DFT results

orthorhombic Li2Ni2SbO6 in C2221, No. 20 / PBE+U / unit-cell parameter a: 5.273 Å / cell length b: 8.908 Å / lattice constant c: 10.07 Å
orthorhombic BiNbO4 in Cmmm, No. 65 / GW (G0W0 from PBE) / theoretical minimum direct energy gap: 2.064 eV [expt.: BiNbO4 (P-1): band gap = 3.36 eV (powder, diffuse reflectance)]
monoclinic In2Ga2As3Sb in Pm, No. 6, +2% isotropic strain within the (001) plane / PET-MAD-S 1.6 (machine-learned potential) / volume: 28 Å³ per atom
monoclinic Si2GeN4 in P21/m, No. 11, ε_[010] = +1%, uniaxial / PBEsol / volume: 11 Å³ per atom